crystal, space group, case, functional, remark, result, measured
Fe4Co3Pd, #229, +1.5% uniaxial deformation along [111], LDA, -, density of states within about 0.2 eV of the Fermi energy 1.205 states/eV per atom; DOS spin polarization near EF -75.16 %; maximum site-projected spin moment 2.630 μ_B; elastic strain energy 2.408 meV per atom; applied uniaxial stress (σ > 0 for tension) 4.798 GPa, -
CdMg2N2, P-3m1, -, GW (G₀W₀@PBE), -, calculated electronic band gap 0.8 eV, -
MoSiC2, P63mc, +2% biaxial strain in the (0001) plane, PW91, "doubtful: the average over energy may be far from the value at the Fermi level itself, and can even change the other way", density of states within about 0.2 eV of the Fermi energy 0.352 states/eV per atom, -
W2MoPd3Si3, I4mm, -, r²SCAN, -, atomic volume 14 A^3/atom, -
MnFeNi2, #47, -, MACE-MPA-0 (machine-learned potential), -, formation energy 0.0 eV/atom, -
ScGeSe2I, #119, -1.6% isotropic strain within the (001) plane, PBEsol, -, calculated lowest direct bandgap 0.827 eV, -
ordered HfGe0.5Si0.5O4, #82, -, LDA, -, electron effective mass m* 1.21 m₀, -
ScCuCr2S4, P4/mmm, -, PBE, -, atomic volume 17 A^3/atom, -
SnHf2SiO8, Pmmm, -, SevenNet-l3i5 (machine-learned potential), -, formation energy -2.7 eV/atom, -
MoSbI, #187, -, optB88-vdW, -, density of states within about 0.2 eV of the Fermi energy 1.099 states/eV per atom, -
Al3P2As, #119, -, optB88-vdW, -, harmonic mean of the directional hole effective masses 0.310 m₀, -
Al2B4N5P, #156, -, rev-vdW-DF2, -, calculated electronic band gap 0.0 eV, -
ordered Mg0.5Zn0.5O, #5, "uniaxially strained by +1.5% along [010], zero transverse strain", PBEsol, -, elastic strain energy 1.155 meV per atom; applied uniaxial stress (σ > 0 for tension) 2.307 GPa, -
NaScO2, #141, at 3 gigapascals, PBEsol, doubtful, static εr 32, -
NbWMo2, Cmm2, +1.5% uniaxial strain along [100], PBE, -, atomic volume 16 A^3/atom, -
half-Heusler MgPtSb, -, -, AM05, -, lowest zone-centre optic mode frequency (negative when imaginary) 137.0 1/cm, -
BiGaSe2Te, -, "2D form, at the lattice parameters of BiSbSe2Te", PBE, -, mean NN distance 2.834 angstrom; thickness t measured between outermost atomic centres 6.683 angstrom; mean Ga-site bond distance (CN = 6) 2.867 angstrom, -
GaBP2, #156, -, PET-MAD-S 1.6 (machine-learned potential), without LO-TO splitting, highest phonon wavenumber at q = 0 (without LO–TO splitting) 715 1/cm, -
In5AlP2As4, #6, -1.6% isotropic strain within the (001) plane, PBE, -, cell length a 7.279 angstrom; cell parameter along the b axis 4.188 angstrom; c-axis lattice parameter 10.54 angstrom; density 4.976 g/cm^3; mean NN distance 2.552 angstrom; minimum first-shell distance around As 2.483 angstrom, -
HfTaMoC3, C2/c, -, PBE, -, cell length a 5.510 angstrom; cell parameter along the b axis 9.522 angstrom; c-axis lattice parameter 5.499 angstrom; density 12.00 g/cm^3; mean NN distance 2.219 angstrom; angle β between the conventional lattice vectors a and c 109.5 °, -
CePdGa6, P4/mmm, -, WC, -, maximum site-projected spin moment 0.673 μ_B, -
Pt2Pd3RuSi3, #6, -0.75% uniaxial deformation along [100], vdW-DF, -, density of states within about 0.2 eV of the Fermi energy 0.400 states/eV per atom, -
hafnium silicate, #65, +1.5% uniaxial deformation along [001], revPBE, -, lowest zone-centre optic mode frequency (negative when imaginary) 148.2 1/cm, -
vanadium disulfide, -, 2D form, LDA (VWN), -, maximum site-projected spin moment 0.527 μ_B, -
palladium diantimonide, #15, "-3.6% (001) biaxial strain, out-of-plane dimension fixed", PBEsol, -, mean NN distance 2.533 angstrom; minimum first-shell distance around Pd 2.533 angstrom; d_max from Pd to its first coordination shell 2.536 angstrom, -
CdVO3, Cmmm, -, r²SCAN, -, maximum site-projected spin moment 1.076 μ_B; relative energy vs. the Cmcm polymorph 329.2 meV per atom, -
α-zirconium, #194, -, optB88-vdW, -, lowest zone-centre optic mode frequency (negative when imaginary) 61.93 1/cm, -
AlB2-type magnesium diboride, #191, -, PET-OMAD-S (machine-learned potential), -, second-order elastic constant C44 67.88 GPa, -
pyrite-type ruthenium ditelluride, -, -, PBEsol, -, atomic volume 22 A^3/atom, volume = 21.75 Å³/atom (diffraction)
Ni3RhAl4, #229, -, r²SCAN, -, atomic volume 12 A^3/atom, -
RuP2, Pnnm, on the lattice of RuAs2, PBE, -, calculated lowest direct bandgap 0.737 eV, -
Sc2AlN3, #71, -, PBEsol, doubtful, electron effective mass m* 0.30 m₀, -